Experimentally, PbVO2(SeO3)F (Pbca) has a volume of 14.46 Å³/atom (293 K, diffraction). PBE+U predicts that PbVO2(SeO3)F in Pbca has an average volume per atom of 15.3 Å3/atom.
RPBE predicts that 1T-HfTe2 in P-3m1 (remark: it relaxed far from the starting structure) has an average volume per atom of 42.9 Å3/atom.
HSEsol predicts that sodalite-type WAl$_{6}$Ca$_{4}$O$_{16}$ in I$\bar{4}$3m has a rigidity modulus μ of the isotropic aggregate of 36.9 GPa, a Young's modulus (isotropic average) of 97.6 GPa, an isotropic Poisson ratio ν of 0.323, an elastic tensor component C$_{11}$ of 117 GPa, an elastic tensor component C$_{12}$ of 78.9 GPa and an elastic tensor component C$_{13}$ of 78.9 GPa.
In the lab, Li2B4O7 (I41cd) shows an optical gap of 7.3 eV (absorption edge). HSE06+D3 gives Li2B4O7 in I41cd a calculated band gap E$_{g}$ of 7.95 eV.
When LiAlO2 (P41212) is measured, the volume is 10.43 Å³/atom (345 K, diffraction). LAK gives LiAlO$_{2}$ (lithium metaaluminate) in P4$_{1}$2$_{1}$2 an average volume per atom of 10.5 Å3/atom.
In experiments on PbF2 (Fm-3m), the bulk modulus is 61.07 GPa (fluorite, single crystal, 300 K, adiabatic, ultrasonic pulse). PET-MAD, Reuss's bound at 300 K, on a structure that the potential relaxed and DFT didn't gives PbF$_{2}$ (lead difluoride) in Fm$\bar{3}$m a bulk modulus of 69 GPa.
Experiment gives BiTeI (P3m1) a highest zone-centre phonon of 150 cm⁻¹ (trigonal layered ambient-pressure phase, single crystal, polarised Raman spectroscopy). HSE06+D3 predicts that BiTeI in P3m1 (remark: without LO-TO splitting) has a highest phonon wavenumber at q = 0 (without LO–TO splitting) of 162 cm^-1.
RPBE gives BeAlSiO4(OH) in P21/c a rigidity modulus μ of the isotropic aggregate of 87.4 GPa, a Young's modulus (isotropic average) of 216 GPa, an isotropic Poisson ratio ν of 0.236, an elastic tensor component C$_{11}$ of 250 GPa, an elastic tensor component C$_{12}$ of 71.8 GPa and an elastic tensor component C$_{13}$ of 89.2 GPa.
Experiment gives NbSbO4 (Pna21) a volume of 13.47 Å³/atom (diffraction). RPBE gives NbSbO4 in Pna21 an average volume per atom of 14.9 Å3/atom.
As measured, LiFePO4 (Pnma) has a volume of 10.41 Å³/atom (293 K, diffraction). rev-vdW-DF2 predicts that LiFePO$_{4}$ (lithium ferrophosphate) in Pnma has an average volume per atom of 10.3 Å3/atom.
In the lab, Bi (R-3m) shows a volume of 35.38 Å³/atom (diffraction). vdW-DF-cx gives rhombohedral elemental bismuth in R$\bar{3}$m an average volume per atom of 34.5 Å3/atom.
revPBE+D3 predicts that Ta$_{2}$K$_{3}$AsS$_{11}$ in Cc has an E$_{f}$ of -0.89 eV per atom.
r2SCAN+U predicts that alpha-iron(II) orthosilicate (remark: in its own antiferromagnetic order) has a net spin moment of 0.00 Bohr magnetons per atom.
In experiments on LaRhO3 (Pnma), a = 5.7, b = 7.897, c = 5.524 Å (294 K, diffraction, on the paper's own axes). r2SCAN+rVV10 predicts that perovskite lanthanum rhodium oxide has a lattice constant a of 5.724 Å, a b lattice parameter of 7.884 Å and a c-axis length of 5.502 Å.
Measurements on LiGaS2 (Pna21) find an optical gap of 4.02 eV (at 80 K, from a Tauc plot of absorption, on a single crystal). PBE0 predicts that LiGaS$_{2}$ (lithium gallium disulfide) in Pna2$_{1}$ (using the r²SCAN-relaxed structure) has a calculated minimum direct band gap of 4.94 eV.
As measured, Al3Na5F14 (P4/mnc) has a formation enthalpy of -7580 kJ/mol (298 K, thermochemical tables). PBEsol predicts that chiolite Al$_{3}$Na$_{5}$F$_{14}$ has an E$_{f}$ of -3.24 eV per atom.
Experimentally, RbAuCl4 (C2/c) has a volume of 29.33 Å³/atom (diffraction). HSE06 gives RbAuCl$_{4}$ (rubidium tetrachloroaurate(III)) in C2/c an average volume per atom of 31.9 Å3/atom.
In the lab, Ag5SbS4 (Cmc21) shows a band gap of 1.62 eV (stephanite, powder, diffuse reflectance spectroscopy). r2SCANh predicts that Ag5SbS4 in Cmc21 has a calculated band gap E$_{g}$ of 1.59 eV.
In the lab, LuPO4 (I41/amd) shows a bulk modulus of 184 GPa (powder, high-pressure X-ray diffraction). BEEF-vdW, Reuss's bound, as under hydrostatic pressure predicts that zircon-type LuPO4 in I41/amd has a bulk modulus of 128 GPa.
As measured, RhAs3 (Im-3) has a bulk modulus of 130 GPa (skutterudite). PBEsol, Reuss's bound at 300 K, on the crystal relaxed again in that gives skutterudite rhodium triarsenide a bulk modulus of 127 GPa.
Experimentally, Fe3C (Pnma) has a formation enthalpy of 25.12 kJ/mol, or 0.06509 eV/atom (α, 298 K). PBE predicts that cementite (triiron carbide) has an E$_{f}$ of 0.05 eV per atom.
Experimentally, FeOCl (Pmmn) has a = 3.302, b = 3.78, c = 7.917 Å (diffraction, on the paper's own axes). BEEF-vdW predicts that FeOCl (iron(III) oxychloride) in Pmmn has a lattice constant a of 3.404 Å, a b lattice parameter of 3.721 Å and a c-axis length of 8.292 Å.
Measurements on CuFe2O4 (phase not stated) find a static permittivity of 9.29 (298 K, at 6.6 cm wavelength, quenched from 1000 °C). r2SCAN+rVV10, with HSE06's ε∞ predicts that inverse spinel CuFe2O4 in Imma has a static k value of 17.8.
When InSc3 (P63/mmc) is measured, the volume is 23.13 Å³/atom (diffraction). rVV10 gives D019 InSc$_{3}$ an average volume per atom of 23.2 Å3/atom.